First-principles data

Task: estimate the DFT (PBEsol) result for In$_2$P$_2$S$_2$Te$_5$Se in P1 (remark: without LO-TO splitting).
Answer: ω$_{max}$(Γ) 505 cm-1

Q: What does DFT (LDA) give for As$_2$Se$_3$ (diarsenic triselenide) in P-3m1?
A: The calculated smallest direct gap is 0.282 eV.
Experimentally, As2Se3 (phase not stated) has a smallest direct gap of 2.2 eV (single crystal, optical absorption and photoconduction).

Task: estimate the MN15-L result for chalcopyrite CGSe in I-42d.
Answer: calculated bandgap energy 0.95 eV
Experimentally, it has a band gap of 1.67 eV (chalcopyrite, direct).

Task: estimate the rVV10 result for BiSeBr (bismuth selenide bromide) in P6$_3$mc (+2.25% biaxial strain in the (0001) plane).
Answer: volume per atom 32.9 Å³/atom

Q: What does GW (G0W0 from r2SCAN) give for AgGaI4 in I-4?
A: The calculated bandgap energy is 4.26 eV.

Q: What does TASK give for Cd2Si3GeO10 in P-1 (remark: doubtful)?
A: The directionally averaged hole effective mass (harmonic mean) is 3.149 m_e.

Task: estimate the PET-OMat-S (machine-learned potential) result for In2BNSb2 in Cm.
Answer: K$_0$ 58 GPa

Q: What does DFT (r2SCAN) give for Sc2Al in I4/mmm?
A: The ρ$_{ph}$(300 K) in the ab plane is 36.76 μΩ-cm, the phonon-limited resistivity along the c axis at 300 K is 45.79 μΩ-cm, the λ$_{ep}$ is 0.390 and the electron mean free path (EMFP) at 300 K is 4.016 nm.

Task: estimate the MACE-MPA-0 (machine-learned potential) result for Nb$_4$Ni$_4$SiGe$_3$ in I4mm.
Answer: K$_0$ 187 GPa

Q: What does v2-sregTM give for SrIn$_2$SnO$_6$ in R3?
A: The calculated bandgap energy is 1.70 eV.

Q: What does DFT (r2SCAN) give for Ni$_8$N in Fm-3m?
A: The heat of formation is 0.08 eV/atom.

Q: What does DFT (r2SCAN) give for Ca2ZrTiN4 in P4mm?
A: The directionally averaged hole effective mass (harmonic mean) is 0.568 m_e.

Task: estimate the HISS result for HfV$_3$P$_2$ in I4mm (+1.5% biaxial strain in the (110) plane).
Answer: average DOS within approximately ±0.2 eV of the Fermi level 0.426 states/eV per atom, elastic strain energy 9.764 meV atom⁻¹ and mean in-plane stress σ$_∥$ (positive = tensile) 7.314 GPa

Task: estimate the DFT (LDA) result for MgRuIrAl in F-43m.
Answer: average DOS within approximately ±0.2 eV of the Fermi level 0.815 states/eV per atom and mean Fermi velocity ⟨v$_F$⟩ 5.318 10⁵ m/s

Q: What does DFT (r2SCAN) give for KNa$_2$MgH$_5$ in Immm (remark: without LO-TO splitting)?
A: The ω$_{max}$(Γ) is 1433 cm-1.

Q: What does hybrid DFT (HSE06) give for VWSe$_2$Te$_2$ in P-6m2?
A: The net spin moment is 0.17 μB per atom.

Task: estimate the DFT (PBEsol) result for CoPtSi$_4$ in P4/mmm (remark: doubtful: the cell and its end members may not have kept one structure).
Answer: mixing energy relative to CoSi$_2$ and PtSi$_2$ in the Fm-3m structure -11.83 meV atom⁻¹

Task: estimate the GAM result for HfTiS4 in Pmn21.
Answer: conduction-band effective mass 1.21 m_e

Q: What does vdW-DF3-opt1 give for LaRh$_2$Zn$_3$ in P6/mmm (+1% uniaxial strain along [1-100])?
A: The average DOS within approximately ±0.2 eV of the Fermi level is 0.490 states/eV per atom.

Q: What does vdW-DF2 give for LiSeAsS in Pm (remark: without LO-TO splitting)?
A: The ω$_{max}$(Γ) is 368 cm-1.

Q: What does r2SCAN+D3(BJ)-ATM give for Al$_4$SiC$_4$ in P6$_3$mc (+2.25% uniaxial strain along [11-20], other dimensions held)?
A: The lowest optical-branch frequency at the BZ center (negative for an imaginary mode) is 84.76 cm-1, the ⟨ε$_∞$⟩ is 7.191 and the direction-averaged n(0) is 2.682.

Q: What does PET-OMat-S (machine-learned potential) give for RhPdO2 in R-3m (-3% uniaxial strain along [11-20], other dimensions held)?
A: The elastic strain energy is 8.073 meV atom⁻¹ and the uniaxial stress σ (positive in tension) is -7.170 GPa.

Task: estimate the LAK result for alpha′-Ag3In in Pm-3m (-1% uniaxial strain along [111]) (remark: doubtful: the k-mesh, or the interpolation on it, may be too coarse).
Answer: volume per atom 20.5 Å³/atom
In the lab, unstrained Ag3In (Pm-3m) shows a volume of 17.79 Å³/atom (diffraction).

Q: What does DFT (r2SCAN) give for W2P3 in P-6m2?
A: The calculated bandgap energy is 0.00 eV.

Q: What does HISS give for Pb$_3$Zn$_2$S$_4$Te in R3m (remark: doubtful: the gap is so narrow that the bands may be crossed or inverted)?
A: The calculated smallest direct gap is 0.893 eV.

Task: estimate the r2SCAN+rVV10 result for Pb$_4$HgS$_2$Se$_3$ in R3m.
Answer: directionally averaged hole effective mass (harmonic mean) 0.294 m_e

Task: estimate the MACE-MPA-0 (machine-learned potential) result for CsRb$_2$NbSe$_3$Te in Cm.
Answer: Hill-averaged shear modulus G$_H$ 6.91 GPa, VRH Young's modulus 17.79 GPa, maximum phonon frequency at Γ (simulation cell) 299.5 cm-1, isotropic Poisson ratio (VRH) 0.288, aggregate compressional wave velocity V$_P$ 2.451 km s⁻¹ and S-wave velocity of the polycrystalline material 1.337 km s⁻¹

Task: estimate the DFT (r2SCAN) result for TaAgCu$_2$ in Fm-3m.
Answer: volume per atom 14.2 Å³/atom

Q: What does sX-LDA give for Zr3S4Te2 in P3m1?
A: The calculated bandgap energy is 0.00 eV.

Q: What does HSE06+BSE give for K$_4$H$_3$F in I4/mmm (at 6 GPa)?
A: The lowest direct exciton binding energy is 0.852 eV, the lowest optically allowed excitonic transition energy is 3.959 eV and the RI at 589 nm (incl. excitons) is 1.847.

Q: What does DFT (r2SCAN) give for CaCd$_7$O$_8$ in P3m1?
A: The heat of formation is -1.41 eV/atom.

Q: What does DFT (PBEsol) give for Mo2N in R-3m (at 2 GPa)?
A: The average DOS within approximately ±0.2 eV of the Fermi level is 0.559 states/eV per atom and the mean Fermi velocity ⟨v$_F$⟩ is 4.173 10⁵ m/s.